orthorhombic RbGaTe2 in Ama2, no. 40 was studied in HSE06, where its calculated density equals 3.745 g cm⁻³, its average nearest-neighbor distance equals 2.904 angstrom, its lattice parameter a equals 6.830 angstrom, its lattice parameter b equals 13.99 angstrom, its cell length c equals 7.619 angstrom and its mean Rb-site bond distance (CN = 12) equals 4.222 angstrom.

Within r2SCAN, triclinic Ir4CuNi3 in P-1, no. 2 is found to have a calculated density of 16.44 g cm⁻³, an average nearest-neighbor distance of 2.561 angstrom, a lattice parameter a of 5.338 angstrom, a lattice parameter b of 6.177 angstrom and a cell length c of 6.182 angstrom.

Within HSE06, tetragonal Cs2PbF2I4 in I4/mmm, no. 139 is found to have a calculated density of 4.359 g cm⁻³, an average nearest-neighbor distance of 2.900 angstrom, a lattice parameter a of 8.337 angstrom, a cell length c of 11.16 angstrom and an average I-site bond length (first coordination sphere) of 2.917 angstrom.

PuI3 in P63/m was studied in PBEsol, where its calculated density equals 7.316 g cm⁻³, its average nearest-neighbor distance equals 3.158 angstrom, its lattice parameter a equals 8.668 angstrom, its cell length c equals 4.358 angstrom and its mean I-site bond distance (CN = 3) equals 3.253 angstrom. When PuI3 (Cmcm) is measured, the density is 6.92 g/cm³.

hexagonal SrAlGe in P-6m2, no. 187 was studied in PBEsol, where its calculated density equals 4.183 g cm⁻³, its average nearest-neighbor distance equals 2.783 angstrom, its lattice parameter a equals 4.283 angstrom, its cell length c equals 4.677 angstrom and its mean Sr-site bond distance (CN = 12) equals 3.404 angstrom. In the lab, it shows a = 4.294, c = 4.72 Å (single crystal, 160 K, single-crystal X-ray diffraction).

tetragonal HfZrTi2Pd2 in P4mm, no. 99 was studied in r2SCAN, where its calculated density equals 8.972 g cm⁻³ and its average nearest-neighbor distance equals 2.805 angstrom.

Within r2SCAN, tetragonal Sr2Ag2CoO2Se2 in I4/mmm, no. 139 is found to have a calculated density of 6.483 g cm⁻³, an average nearest-neighbor distance of 2.493 angstrom, a lattice parameter a of 4.083 angstrom, a cell length c of 19.66 angstrom and a mean Co-site bond distance (CN = 4) of 2.041 angstrom. In the lab, it shows a = 4.102, c = 19.427 Å (298 K, powder neutron diffraction).

orthorhombic Pd2CuSb in Immm, no. 71 was studied in r2SCAN, where its calculated density equals 10.51 g cm⁻³, its average nearest-neighbor distance equals 2.734 angstrom, its lattice parameter a equals 4.490 angstrom, its lattice parameter b equals 4.491 angstrom, its cell length c equals 6.240 angstrom and its mean Sb-site bond distance (CN = 12) equals 2.872 angstrom.